compound  space group  system  experiment  method  remark  result
ordered Al₀.₅In₀.₅Sb  P-4m2  -  -  PET-OMAD-S+D3(BJ) (machine-learned potential)  -  volume 30.6 Å³/atom
Fe₂CoNi  P4/mmm  -  -  GGA-PBE  -  density of states within about 0.2 eV of the Fermi level 1.222 states/eV per atom; mean Fermi velocity 2.394 10⁵ m/s; spin polarisation near the Fermi level -75.47 %; elastic constant C11 191.2 GPa; elastic constant C12 201.2 GPa; elastic constant C13 167.1 GPa
(110)-oriented SrPd₂BiP surface  I4mm  4.4 Å thin film  -  GGA-PBEsol  -  theoretical band gap 0.00 eV
ordered SnPtSe₁.₅S₂.₅  -  2D sheet  -  r2SCAN meta-GGA  doubtful: it includes the strain energy of another functional's geometry  formation energy -0.45 eV/atom
LuTlPI  R3m  sheet, 2 layers  -  rev-vdW-DF2  -  mean distance to the nearest neighbour 2.862 Å; height between the outermost atoms 13.79 Å; mean spacing of the layers 8.593 Å
Ba2AlSbO6  P4/mmm  neutral O vacancy (next to 1 Al and 1 Sb), 30-atom cell  -  r2SCAN meta-GGA  -  theoretical widest gap near the Fermi level 2.041 eV; theoretical gap between filled and empty levels 2.041 eV
(001)-oriented MgHg₂ surface  C2/m  6.8 Å thin film  -  GGA-PBEsol  -  mean distance to the nearest neighbour 3.016 Å; distance between the film's outermost nuclei 5.157 Å; shortest distance between two atoms 3.002 Å
(010)-oriented ScNbGa₂Sb₂ surface  Amm2  7.9 Å thin film  -  GGA-PBEsol  -  mean distance to the nearest neighbour 2.772 Å; distance between the film's outermost nuclei 6.764 Å; shortest distance between two atoms 2.653 Å
tellurium(IV) oxide (TeO₂)  P4₃2₁2  (001) surface plane, 5.6 Å thin film  bulk TeO2 (alpha-TeO2 (paratellurite), P41212): smallest direct gap 3.79 eV (powder, diffuse reflectance spectroscopy)  PBE+D3  -  theoretical smallest direct gap 1.398 eV
LaOBiSeS  -  sheet  -  HSEsol  -  electron affinity 4.36 eV
(100)-oriented tetragonal germanium(IV) oxide surface  -  4.4 Å thin film  bulk GeO2 (rutile, P42/mnm): band gap 4.6 eV (single crystal, spectroscopic ellipsometry)  HSE06@PBE  -  theoretical smallest direct gap 4.441 eV
ScCu₂N₂Cl  P-6m2  -  -  AM05  -  density of states within about 0.2 eV of the Fermi level 0.890 states/eV per atom
ordered Sn₀.₅Ge₀.₅S₂  P2/m  2D sheet, 3 monolayers  -  PBE+D3(BJ)  -  mean distance to the nearest neighbour 2.462 Å; height between the outermost atoms 14.52 Å; mean spacing of the layers 5.800 Å
(010)-oriented ordered Sn₀.₅Ge₀.₅Te surface  Cm  4.3 Å thin film  -  DFT-LDA  -  electron affinity 4.17 eV
bismuth tellurium iodide (BiTeI)  P3m1  2D sheet, 1 monolayer  -  PET-MAD-S 1.6+D3(BJ) (machine-learned potential)  -  formation energy -0.46 eV/atom
indium(II) sulfide (InS)  P6₃/mmc  2D sheet, 1 monolayer  bulk InS (β, orthorhombic, Pnnm): band gap 2.07 eV (indirect)  PBEsol+D3(BJ)  -  theoretical band gap 1.84 eV
(111)-oriented L12 ZrIr₃ surface  -  4.6 Å thin film  -  r2SCAN meta-GGA  -  work function 4.39 eV
(010)-oriented MnFe₂Co₂ surface  Imm2  5.2 Å thin film  -  GGA-PBEsol  doubtful  work function 4.79 eV
PtSn4  Ccce  (110) surface, 5.6 Å film  -  r2SCAN meta-GGA  -  density of states within about 0.2 eV of the Fermi level 0.370 states/eV per atom
Sr₃AsCl₃  Pm-3m  neutral H interstitial (Hᵢ), calculated in a cell of 28 atoms  -  PBE+D3  -  net spin moment of the cell 1 μB; largest spin moment on one atom 0.422 μB
RbMo₃Te₃  P6₃/m  -  -  GGA-PBEsol  -  formation energy -0.49 eV/atom
BaLiAgGeSe4  I-4  neutral Se-on-Ge antisite, 32-atom cell  -  HSE06@PBE  -  theoretical widest gap near the Fermi level 1.644 eV; theoretical gap between filled and empty levels 1.644 eV
(11-20)-oriented GdYSb₂ surface  R-3m  4.4 Å thin film  -  r2SCAN+D3(BJ)  -  electron affinity 3.77 eV
WSSe  P-3m1  -  WSSe (P3m1): optical gap 1.84 eV (film, 1 layer, photoluminescence band centre)  PBE+D3(BJ)  -  theoretical widest gap near the Fermi level 0.714 eV; theoretical gap between filled and empty levels 0.714 eV